compound, symmetry, system, functional, remark, result, observed
HgMg3Te4, P-43m, -, HSE06, -, Hill shear modulus 13.89 GPa; Hill Young's modulus EH 37.14 GPa; stiffness matrix element C11 49.31 GPa; stiffness matrix element C12 32.35 GPa; stiffness matrix element C44 19.33 GPa; isotropic Poisson ratio (VRH) 0.337, -
Zr6CuAs2, -, "(10-10) film, about 13 Å thick (on the ordered crystal's own axes), with Nb for the outermost Zr", PBEsol, doubtful, mean density of states in a window of roughly ±0.2 eV centred on EF 0.988 states/eV per atom; max. atomic spin moment ms 0.426 μ_B, -
Fe2LuSi2, I4/mmm, "(1 0 0)-oriented surface, 5.8 Å film", HSE06, -, calculated energy gap 0.00 eV, -
BaCu2Al, R-3m, "(10-10) surface, 12.3 Å film", r2SCAN, -, E_vac − EF 3.12 eV, -
CIn2Ni6, P4/mmm, "neutral N at an interstitial site, 36-atom cell", PBEsol, doubtful: the cell's symmetry or starting geometry may have kept it from a lower structure, mean density of states in a window of roughly ±0.4 eV centred on EF 0.638 states/eV per atom, -
hafnium trisulphide, P21/m, "Hf-site Co, 1 in 8", CAM-B3LYP, doubtful, calculated width of the largest electronic gap close to EF 2.656 eV, undoped HfS3 (P21/m): band gap 1.95 eV
Hf3N8Sc5, R-3m, "N-site P (next to 3 Hf and 3 Sc), 1 in 16", HSE06, -, substitution energy 3.56 eV, -
In4SSeTe2, R3m, -, r²SCAN+D3(BJ), -, unit-cell parameter a 4.146 Å; lattice constant c 51.12 Å, -
Ag5Au6Cu, Immm, "(0 0 1)-oriented surface, 12.1 Å film", HSE12s, -, calculated energy gap 0.00 eV, -
Al4Ba2GeSi3, P-4m2, "neutral Si vacancy (5-fold site), 30-atom cell, from the pure elements", optB88-vdW, doubtful: it includes the strain energy of another functional's geometry, formation energy 1.59 eV, -
As2NaPb2Rb, P3m1, "(11-20)-oriented surface, 6.4 Å film", PBEsol, -, γ_surf 0.36 J m⁻², -
Ti8C3N2, C2/m, "(110) surface, 5.1 Å film", HSE06, -, E_vac − EF 3.40 eV, -
Au5Cu7, C2/m, "neutral Au vacancy (next to 2 Au and 10 Cu), 36-atom cell, Au-rich", r2SCAN, -, formation energy 1.33 eV, -
CuTaZn2, -, "(110) slab, about 8 Å thick, with Ni for the outermost Cu", PBEsol, -, calculated energy gap 0.00 eV, -
OY4, Pm-3m, "neutral Y vacancy (14-fold site), 35-atom cell, Y-rich", r2SCAN, -, formation energy 1.64 eV, -
LaNiO3, Imma, "Ni-site Mg, 1 in 8", PBEsol, doubtful: two programs disagree under PBEsol, total spin moment per cell 0.957 μ_B, -
Al2In2N5Sc, Cm, -, r2SCAN, -, unit-cell parameter a 10.28 Å; unit-cell parameter b 3.128 Å; lattice constant c 7.681 Å, -
Hg5SeTe5Zn, P1, "Te-site S (site 2 of 5), 1 in 15", HSE06, -, calculated HOMO-LUMO gap 0.082 eV, -
F6MoSr, I4/m, "(1 1 0)-oriented surface, 13.0 Å film", PBEsol, -, DOS spin polarization near EF 100 %; max. atomic spin moment ms 1.810 μ_B, -
Al3As3Ga5P5, P1, "neutral Al-on-Ga antisite defect (site 4 of 5), 32-atom cell, from the pure elements", r²SCAN+D4, -, formation energy -0.07 eV, -
Ba2Au2Sn, Immm, "(100) surface, 4.8 Å film", PBEsol, -, ionization energy 2.71 eV, -
NiPdSnTi, F-43m, -, r2SCAN, -, unit-cell parameter a 6.261 Å; calculated density 8.977 g/cm^3; average nearest-neighbor distance 2.711 Å; shortest interatomic contact 2.711 Å, -
Y2Pt3CuGe4, P-4m2, "neutral Cu-on-Y antisite, 30-atom cell", r2SCAN, -, mean density of states in a window of roughly ±0.4 eV centred on EF 0.406 states/eV per atom, -
Ca4Mg5Sc, P4/mmm, "(1 1 0)-oriented surface, 10.7 Å film", LDA, -, mean density of states in a window of roughly ±0.2 eV centred on EF 0.989 states/eV per atom, -
Mo2SSe2Te, -, freestanding sheet, HSE12s, doubtful, EA 3.61 eV, -
BiBr6Rh, C2, "freestanding sheet, 2 layers", LDA, doubtful, orientationally averaged effective hole mass (harmonic average) 2.098 m₀, -
MoO8Sr2W, I-4m2, -, PBEsol, -, volume per atom 16.6 Å³/atom, -
YSc4In3N8, P2/m, "Ca substituting for Sc (site 2 of 2), 1 in 12", optB88-vdW, doubtful: it includes the strain energy of another functional's geometry, substitution energy 2.73 eV, -
PdPtSc2, Fm-3m, "neutral Pd-on-Pt antisite defect, 32-atom cell", r2SCAN, -, mean outward relaxation of the nearest neighbours around the defect 0.012 Å; maximum change in position of a host atom 0.012 Å, -
Cr2MnZnF8, C2/m, -, PBEsol, not the ground state, compression modulus 86 GPa, -
AsNb2P, C2, -, LDA, -, calculated HOMO-LUMO gap 0.000 eV, -
Cd2Te3Zn, Cmc21, -, EV93, -, calculated energy gap 1.40 eV, -